DFT results

crystal; symmetry; system; method; remark; formation energy [eV/atom]; measured
3R-MoSe₂; -; two-dimensional (2D) nanosheet, 1-layer slab; PBE+D3(BJ); -; -0.58; -
wurtzite GaN; P63mc; -; RPBE; doubtful: it includes the strain energy of another functional's geometry; -0.21; formation enthalpy = -100 kJ/mol, or -0.54 eV/atom
Al2 As1 P1; R3m, #160; -; PET-OMAD-S (machine-learned potential); -; -0.49; -
SnSiO4; C2; -; PBE+D3(BJ); -; -1.90; -
Cl1 I3 Li4; Pm-3m, #221; -; PBE; -; -1.38; -
Ge1 Hf1 Te4; Cmc2₁, #36; -; PET-MAD-S 1.6 (machine-learned potential); doubtful: it includes the strain energy of another functional's geometry; -0.52; -
C6 Ge1 Si5; P31m, #157; -; revPBE; doubtful: it includes the strain energy of another functional's geometry; 0.16; -
Cd2 Hg2 Se1 Te3; Cm, #8; -; PBE; -; -0.32; -
Br1 N1 Nb1; P3m1, #156; -; PBE+D3(BJ); -; -0.74; -
low cristobalite (SiO₂); -; -; PBE; doubtful: it includes the strain energy of another functional's geometry; -2.69; formation enthalpy = -909.5 kJ/mol (α-cristobalite, 298 K)
LuGe2NbO8; I-4m2; -; WC; doubtful: it includes the strain energy of another functional's geometry; -2.31; -
Ag1 Au1 Cl3 Cs2 I3; Fmm2, #42; -; MACE-MPA-0+D3(BJ) (machine-learned potential); -; -1.11; -
S4 Ti1 Zr1; P2₁/m, #11; -; PET-OMAD-S (machine-learned potential); -; -1.43; -
Ta2MoReS4Te4; Pm; -; r2SCAN+rVV10; doubtful: it includes the strain energy of another functional's geometry; -0.69; -
Cd2 Mg1 S2 Te2 Zn1; P1, #1; -; PBEsol; -; -0.65; -
Ga3 In1 Se4; P2₁/m, #11; -; PBE+D3(BJ); -; -0.52; -
Fe8CN; Fm-3m; -; MACE-MPA-0 (machine-learned potential); -; 0.02; -
InGa4As5; I-4; -; PBE; doubtful: it includes the strain energy of another functional's geometry; -0.31; -
Ge4 Si1 Sn3; P-43m, #215; -; r2SCAN; -; 0.06; -
Ga1 In1 S3; Cm, #8; -; PET-OMat-S (machine-learned potential); -; -0.60; -
I3 Sr1 Tl1; Cmcm, #63; -; PET-MAD-S 1.6 (machine-learned potential); -; -1.64; -
Bi1 F4 Na1; R-3m, #166; -; PBE; -; -2.53; -
Se6 Sn2 Zr1; C2/m, #12; two-dimensional (2D) nanosheet, 1-layer slab; PBE+D3(BJ); -; -0.55; -
Al2 Ga1 Rh3 Th3; Amm2, #38; -; r2SCAN+rVV10; doubtful: it includes the strain energy of another functional's geometry; -0.95; -